At the PBEsol level, the (110) face of Ti₄RuAg (space group P4/mmm, No. 123) (slab thickness = 4.2 Å) shows a surface formation energy of 2.13 J m-2. According to vdW-DF-C09, the (101) face of K₂MnCl₄Br₂ (space group I4/mmm, No. 139) (slab thickness = 11.3 Å) has an ionization potential (IP) of 6.14 eV. At the PBEsol level, the (110) face of KNaPdSe₂ (space group Cmc2₁, No. 36) (slab thickness = 7.1 Å) shows a calculated minimum direct energy gap of 0.540 eV. According to HSE06, the (100) face of MgHg₂Se₃ (space group Imm2, No. 44) (slab thickness = 10.8 Å) has a surface formation energy of 0.26 J m-2. At the SevenNet-0+D3(BJ) (machine-learned potential) level, a neutral Se vacancy in SnGeSe4 (space group P-42c) (24-atom cell, from the pure elements) (remark: doubtful: it relaxed to a cell whose proportions differ from the given one's by over 8%) shows a formation energy of 1.03 eV. According to PBEsol, Zr₄ZnGaC₂ (space group P6̄m2, No. 187) has a ΔHf of -0.67 eV atom⁻¹. At the PBEsol level, the (10-10) surface of ScZr2Zn6 (space group P6/mmm) (19.2 Å film) shows an electronic DOS in a window of about ±0.2 eV centered on the Fermi energy of 0.896 states/eV per atom. At the r²SCAN level, Se substituting for Te in Zr6CuTe2 (space group P31m) (1 in 12) shows a substitution energy E_sub of -0.49 eV. According to r2SCAN+rVV10, a neutral missing Mn atom (site 1 of 2) in ZnMn₂SnO₆ (space group R3, No. 146) (supercell of 40 atoms) has a M_tot per cell of 25 Bohr magnetons and a maximum atom-resolved spin moment of 3.910 Bohr magnetons. At the RS-DDH level, Be2Cd2Zn3S7 (space group Cm) shows a calculated widest band gap in the vicinity of the Fermi level of 3.511 eV and a calculated electronic gap between occupied and empty levels of 3.511 eV. At the HSE06 level, a neutral Ga vacancy (site 4 of 6) in InGa6AlP8 (space group P1) (32-atom cell, from the pure elements) (remark: doubtful: it includes the strain energy of another functional's geometry) shows a formation energy of 3.24 eV. According to PBEsol, hcp Co has a mean atomic volume of 10.3 A^3/atom. Experiment gives it a volume of 11.08 Å³/atom (diffraction). According to HSEsol, Mn₂SSe₂ (space group R3̄m, No. 166) has a net magnetic moment μ of 1.60 μB/atom. At the B1WC level, a neutral missing O atom (next to 3 Mg and 1 Ti) in Mg₄TiSiO₈ (space group C2/m, No. 12) (supercell of 28 atoms) shows a calculated widest band gap in the vicinity of the Fermi level of 2.552 eV and a calculated electronic gap between occupied and empty levels of 1.106 eV. According to r²SCAN, Rb₂VCl₃F (space group Immm, No. 71) (remark: not the ground state) has a ΔHf of -2.29 eV atom⁻¹. At the mBEEF level, Ti₃MoC₄ (space group R3̄m, No. 166) shows an electronic DOS in a window of about ±0.4 eV centered on the Fermi energy of 0.275 states/eV per atom. At the WC level, Al₂SeSTe (space group Cc, No. 9) shows a shear sound speed (polycrystalline) of 2.233 km/s and a Debye temperature from elastic wave velocities of 247.1 K. At the SG4 level, the (11-20) surface of NiAgCu4Al2 (space group R3m) (10.3 Å film) shows an E_vac − EF of 4.67 eV. According to HSE06+D3(BJ), a 2D sheet of ScBi₄SbTe₉ (space group Cm, No. 8) (number of layers: 1) (remark: doubtful) has an E_vac − E_CBM of 4.24 eV. At the HSE06 level, Ge at the Ga position in BaSbGaS₄ (space group P2₁/m, No. 11) (site fraction 1/4) shows a calculated widest band gap in the vicinity of the Fermi level of 2.116 eV and a calculated electronic gap between occupied and empty levels of 0.000 eV. According to rMS-RPBEl, a neutral La vacancy in CaMg5La2 (space group C2/m) (32-atom cell, from the pure elements) (remark: doubtful: it includes the strain energy of another functional's geometry) has a formation energy of 1.75 eV. At the LDA level, a neutral W vacancy in WCr4Al (space group F-43m) (24-atom cell) shows an electronic DOS in a window of about ±0.4 eV centered on the Fermi energy of 0.816 states/eV per atom. According to r²SCAN, a neutral missing N atom (next to 1 In, 3 Sc and 2 Y) in YSc₂InN₄ (space group C2/m, No. 12) (32-atom simulation cell, with respect to the elemental phases) has a formation energy of 3.32 eV. At the PBEsol level, the (101) face of ScTe₄ (space group P4/mcc, No. 124) (slab thickness = 9.7 Å) shows a calculated band gap of 0.00 eV.